Y3CuSiSe7 (P63): theory against experiment

Lattice constant a. Calculations give 10.31 Å with r²SCAN. Experiment gives 10.269 Å (hexagonal).

Density. Calculations give 5.45 g/cm³ with r²SCAN and 5.49 g/cm³ with HSE06. Experiment gives 5.565 g/cm³ (hexagonal, calculated from X-ray cell).

Lattice constant c. Calculations give 6.035 Å with r²SCAN. Experiment gives 5.954 Å (single crystal, single-crystal X-ray diffraction).